DFT results

Q: What does DFT-HSE06 give for sulfur diffusing interstitially in β-Ga2O3 (C2/m, #12) (net charge 0)?
A: The barrier to migration in the [0 1 0] direction is 0.46 eV.

Task: estimate the DFT-r2SCAN result for a (0001)-oriented surface of 4H hexagonal perovskite BaRhO3 (top layer BaO3, then Rh).
Answer: work function 4.18 eV

Q: What does DFT-r2SCAN give for a (100)-oriented surface of Na2AgAs (Cmcm, #63) (top layer Na, then AgAs)?
A: The calculated band gap at the surface is 1.03 eV.

Q: What does DD-RSH-CAM give for a vacancy on the phosphorus sublattice (V_{P}) in Ca5P8 (C2/m, #12) (Wyckoff position 4i (0.45, 0, 0.34))?
A: The E(0/+) - E_VBM is 1.95 eV and the donor ionization energy (0/+) is 0.03 eV.

Q: What does DFT-HSE06 give for substitutional phosphorus on the sulfur site (P_{S}) in Bi3In4S10 (P-1, #2) (Wyckoff position 2i (0.37, 0.52, 0.9))?
A: The E(-/3+) - E_VBM is 0.59 eV and the E_CBM - E(-/3+) is 0.99 eV.

Q: What does DFT-r2SCAN give for a (010)-oriented surface of La4O4Se3 (Amm2, #38) (top layer 2 Se (out of La4O4Se3), then La4O4Se2 (out of La4O4Se3) and La4O4Se3, from the bulk band edges)?
A: The E_vac − E_CBM is 3.73 eV.

Task: estimate the r2SCAN with HSE06 band edges result for a germanium antisite on the silicon site (Ge_{Si}) in Zn2GeSiN4 (P21, #4) (in equilibrium with the host's decomposition products).
Answer: E_form at the VBM (q = 0) 0.16 eV

Q: What does DFT-r2SCAN give for a (131)-oriented surface of Ag2Zr(SeO3)2F2 (Cmce, #64) (top layer F, then SeO2)?
A: The outward relaxation of surface F atoms relative to the slab center is 0.52 Å.

Q: What does DFT-r2SCAN give for the F_O–O_F double antisite in Sn3(PO4)F3 (R3, #146) (charge: 0)?
A: The defect formation energy E_form of a closely spaced antisite pair is 1.41 eV.

Task: estimate the DFT-HSE06 result for an indium interstitial (In_{i}) in In2(CN2)3 (R-3c, #167).
Answer: E(+/3+) - E_VBM 1.63 eV and E_CBM - E(+/3+) 1.73 eV

Q: What does DFT-HSE06 give for a nitrogen antisite on the silicon site (N_{Si}) in sinoite (Si2ON2)?
A: The E(0/+) - E_VBM is 1.87 eV, the donor ionization energy (0/+) is 4.72 eV, the acceptor ionization energy (-/0) is 3.30 eV, the E_CBM - E(-/0) is 3.29 eV, the E(2-/-) - E_VBM is 3.88 eV and the E_CBM - E(2-/-) is 2.71 eV.

Q: What does DFT-r2SCAN give for a random alloy of CuAl0.125In0.875Se2 (I-42d)?
A: The E_form is -0.58 eV atom⁻¹.

Q: What does DFT-HSE06 give for a (110)-oriented surface of rock-salt SrTe (top layer SrTe, then SrTe, from the bulk band edges)?
A: The E_vac − E_CBM is 2.49 eV.
Measurements on SrTe (Fm-3m) find an electron affinity of 2.4 eV (temperature dependence of conductivity and thermionic emission).

Q: What does DFT-r2SCAN give for a (101)-oriented surface of Sc4GeSe3 (I4/mmm, #139) (top layer a half layer of ScSe, then ScSe and ScGe)?
A: The work function is 3.01 eV.

Q: What does r2SCAN+U give for a (110)-oriented surface of melilite-type Sr2MnGe2O7 (top layer GeO, then 2 O, from the bulk band edges)?
A: The IP is 5.01 eV.

Q: What does r2SCAN+rVV10 give for a (110)-oriented surface of CuZn2GaTe4 (I-42m, #121) (top layer CuGaTe2, then Zn2Te2, from the bulk band edges)?
A: The E_vac − E_CBM is 3.80 eV.